## iridium pentafluoride (C2/c)
r²SCAN+rVV10 results
mean Bader effective charge QB of Ir: 2.49 e
mean Bader effective charge QB of F: -0.50 e

## BaMg₃(P₂O₇)₂ (P2₁/c)
r²SCAN shifted to the HSE06 gap results
direct absorption edge (α = 1 μm⁻¹): 8.10 eV
calculated absorption onset relative to the band gap: 0.81 eV
direct absorption edge (α = 10 μm⁻¹): 9.00 eV
α at 589 nm (direct transitions only): 0.00 per μm
ideal solar cell efficiency for a 0.5 μm thick absorber with direct absorption only: 0.0 %

## ZnIn₃ (P4/mmm)
r2SCAN meta-GGA results
electron occupation of the 3d subshell per zinc atom: 10
zinc 3d band centre (filled states only, Fermi level at zero): -7.67 eV
electron occupation of the 5s subshell per indium atom: 1.4
indium 5s band centre (filled states only, Fermi level at zero): -4.70 eV
electron occupation of the 5p subshell per indium atom: 2.0
indium 5p band centre (filled states only, Fermi level at zero): -3.69 eV

## LuCu₆O₈ (Fm-3m)
r2SCAN meta-GGA results
total solar absorptance of an opaque surface: 74 %
daylight transmittance of a 10 nm film: 67 %
average interband ε₂ between 800 and 2500 nm: 8.1

## Nd₃Ti₄O₁₂ (Pnma)
r²SCAN+U shifted to the HSE06 gap results
refractive index along the a axis at 589 nm: 1.04
n (E ∥ b, λ = 589 nm): 2.33
n (E ∥ c, λ = 589 nm): 2.25

## Sr₁₀Mg₅W₄MoO₃₀ (P-1)
r2SCAN meta-GGA results
principal EFG component Vzz at the Mo site: 0.93 ×10²¹ V/m²
ηQ(Mo): 0.14
absolute value of eQV_zz/h at the molybdenum nucleus: 0.492 MHz
highest Mo NQR frequency: 0.147 MHz

## Y₂CoSi₂ (C2/m)
r²SCAN + spin-orbit coupling results
MAE/V: 0.21 MJ/m³
E_MCA: 0.12 meV per magnetic atom
net spin magnetization: 0.16 T

## CaRhSi (P2₁/c)
r2SCAN meta-GGA results
principal EFG component Vzz at the Ca site: 1.14 ×10²¹ V/m²
ηQ(Ca): 0.97
absolute value of eQV_zz/h at the calcium nucleus: 1.12 MHz
highest Ca NQR frequency: 0.216 MHz
principal EFG component Vzz at the Rh site: -6.20 ×10²¹ V/m²
ηQ(Rh): 0.66

## C₂H₁₈MgN₂O₁₂S₂ (P-1)
r²SCAN+rVV10 results
volume: 8 Å^3/atom
measured: volume 8.56 Å³/atom (293 K, diffraction)

## Ag₄FeF₈ (C2/m)
r²SCAN+U results
electronic DOS at the Fermi energy: 0.20 per eV per atom

## LiEuBr₄ (I4₁/a)
r²SCAN+rVV10 results
ρλ along the worst axis: 180 ×10⁻¹⁶ Ω m²
degree of transport spin polarisation: 99 %

## Mg₂CrRh₉ (P4/mmm)
r2SCAN meta-GGA results
intraband plasma frequency: 4.14 eV
root-mean-square Fermi velocity: 3.19 ×10⁵ m/s
ρ·λ: 10.4 ×10⁻¹⁶ Ω m²
lowest Drude plasma frequency: 3.54 eV
largest principal plasma frequency: 4.41 eV
ρ × λ (best axis): 9.22 ×10⁻¹⁶ Ω m²

## SrMg₂NiF₈ (Cmmm)
r²SCAN+U shifted to the HSE06 gap results
direct absorption edge (α = 1 μm⁻¹): 6.98 eV
calculated absorption onset relative to the band gap: 0.48 eV
direct absorption edge (α = 10 μm⁻¹): 8.32 eV
α at 589 nm (direct transitions only): 0.00 per μm
ideal solar cell efficiency for a 0.5 μm thick absorber with direct absorption only: 0.0 %

## Zr₈C₅ (P4₃32)
r2SCAN meta-GGA results
modulus of elasticity in shear: 97.6 GPa
tensile modulus: 241 GPa
transverse contraction ratio: 0.23
volumetric mass density: 6.24 g/cm³
bulk modulus (K): 152 GPa
universal anisotropy index (5G_V/GR + KV/KR − 6): 0.19

## Pd5Bi (C2/m)
r2SCAN meta-GGA results
elastic stiffness C46: -17.6 GPa

## NbFeRhZn (F-43m)
r2SCAN meta-GGA results
electronic DOS at the Fermi energy: 0.54 per eV per atom

## Fe₂Ni₅Rh (Pbam)
r2SCAN meta-GGA results
ρλ along the worst axis: 13.8 ×10⁻¹⁶ Ω m²
degree of transport spin polarisation: 67 %

## mercury(I) tellurite (Pma2)
r²SCAN+rVV10 shifted to the HSE06 gap results
direct absorption edge (α = 1 μm⁻¹): 3.12 eV
calculated absorption onset relative to the band gap: 0.15 eV
direct absorption edge (α = 10 μm⁻¹): 3.61 eV
α at 589 nm (direct transitions only): 0.00 per μm
ideal solar cell efficiency for a 0.5 μm thick absorber with direct absorption only: 3.1 %

## C₈H₁₂Cl₄FeN₆ (P-1)
r²SCAN+rVV10 results
average electron effective mass: 13.00 mₑ

## Sr₂ScRh₄As₃ (P-4m2)
r2SCAN meta-GGA results
optical reflectivity R at 450 nm: 44 %
optical reflectivity R at 550 nm: 41 %
optical reflectivity R at 633 nm: 46 %
optical reflectivity R at 650 nm: 45 %

## WCr₂Ni₉ (P4/mmm)
r2SCAN meta-GGA results
Fermi-level DOS projected onto W 5d orbitals (per eV per W atom): 0.99
Fermi-level DOS projected onto Cr 3d orbitals (per eV per Cr atom): 1.29
Fermi-level DOS projected onto Ni 3d orbitals (per eV per Ni atom): 0.62

## cubic PZO
r2SCAN meta-GGA results
electron occupation of the 6s subshell per lead atom: 1.9
band center ε_6s − E_VBM of occupied Pb states: -6.12 eV
electron occupation of the 6p subshell per lead atom: 0.8
band center ε_6p − E_VBM of occupied Pb states: -2.70 eV
electron occupation of the 4d subshell per zirconium atom: 1.8
band center ε_4d − E_VBM of occupied Zr states: -2.97 eV

## Ca₅AsN₅ (Pbcm)
r2SCAN meta-GGA results
VB1–VB2 splitting: 0.00 eV

## Cs₂CuF₄ (Cmce)
r²SCAN+U results
m(Cu): 0.78 μ_B

## Ra₃CoTa₂O₉ (P-3m1)
r²SCAN+U results
principal EFG component Vzz at the Co site: 9.29 ×10²¹ V/m²
ηQ(Co): 0.00
absolute value of eQV_zz/h at the cobalt nucleus: 94.3 MHz
highest Co NQR frequency: 20.2 MHz
principal EFG component Vzz at the Ta site: 2.92 ×10²¹ V/m²
ηQ(Ta): 0.01

## FeRhCu (P4/nmm)
r2SCAN meta-GGA results
ħω_p (intraband, unscreened): 5.39 eV
minimum unscreened ħω_p over polarizations: 4.96 eV
plasmonic figure of merit −ε′/ε″ at 633 nm: 0.33
total solar absorptance of an opaque surface: 35 %
daylight transmittance of a 10 nm film: 18 %
hyperbolic window width: 0.00 eV

## Ga2Al5 (C2/c)
r2SCAN meta-GGA results
mean Bader effective charge QB of Ga: -0.66 e
mean Bader effective charge QB of Al: 0.27 e

## Pd₃CuIn₂ (P4/mmm)
r2SCAN meta-GGA results
modulus of elasticity in shear: 25.2 GPa
tensile modulus: 71.5 GPa
transverse contraction ratio: 0.42
volumetric mass density: 10.6 g/cm³
bulk modulus (K): 144 GPa
universal anisotropy index (5G_V/GR + KV/KR − 6): 22

## Fe₅Co₃ (R-3m)
r2SCAN meta-GGA results
Fermi-level DOS projected onto Fe 3d orbitals (per eV per Fe atom): 0.17
Fermi-level DOS projected onto Co 3d orbitals (per eV per Co atom): 0.16

## Mg₃Al₁₃ (Amm2)
r2SCAN meta-GGA results
ρλ along the worst axis: 8.41 ×10⁻¹⁶ Ω m²

## Ti₅In₂Al (I4/mmm)
r2SCAN meta-GGA results
bulk modulus K: 105 GPa

## Ba₂InSi (Amm2)
r2SCAN meta-GGA results
magnetization: 0.043 T
spin polarisation P(EF): -38 %